Task: estimate the DFT-r2SCAN result for orthorhombic ZnCdBe2Se4 (Amm2).
Answer: cell volume per atom 21.2 Å3/atom

Task: estimate the PBEsol+D3 result for Rb3K3Hg3Te2Se (Imm2) (remark: doubtful).
Answer: conduction-band effective mass 0.41 m_e

Task: estimate the DFT-HSE06 result for Cs3AgMoWO8 (P3m1).
Answer: E_f -1.92 eV atom⁻¹

Task: estimate the r2SCAN+rVV10 result for monoclinic Pt2Si2SO5 (Cm).
Answer: S–neighbour distance averaged over the 2 closest atoms 2.080 Å and O–neighbour distance averaged over the 2 closest atoms 1.819 Å

Task: estimate the SOGGA result for orthorhombic SrS3 (Aea2).
Answer: calculated electronic band gap 0.88 eV

Task: estimate the PET-OMat-S (machine-learned potential) result for tetragonal Ru4FeMnTi2 (I4/mmm).
Answer: Hill shear modulus 94.03 GPa, Young's modulus (Voigt–Reuss–Hill average) 244.4 GPa, C11 313.2 GPa, C12 149.3 GPa, C13 153.3 GPa and C33 293.6 GPa

Task: estimate the DFT-PBEsol result for Mn2FeSn (F-43m) (remark: doubtful).
Answer: net spin moment 0.50 μB per atom
In the lab, Mn2FeSn (alloy, P63/mmc) shows a saturation moment per atom of 1.045 μB (5 K, neutron powder diffraction).

Q: What does PET-OMAD-S (machine-learned potential) give for monoclinic ZrHf2Te3H6 (Cm)?
A: The cell volume per atom is 13.4 Å3/atom.

Q: What does DFT-HSE06 give for PbB2SnO6 (R-3)?
A: The Debye temperature from elastic constants is 418.6 K.

Task: estimate the DFT-HSE06 result for tetragonal AlMo4Ti5 (P4/mmm).
Answer: cell volume per atom 15.8 Å3/atom

Task: estimate the PET-OMAD-S (machine-learned potential) result for rhombohedral AlInPAs (R3m).
Answer: cell volume per atom 24.1 Å3/atom

Task: estimate the DFT-r2SCAN result for trigonal ordered ZnS0.5Te0.5 (P3m1).
Answer: lowest optical phonon frequency at Γ (imaginary shown as negative) 36.95 cm-1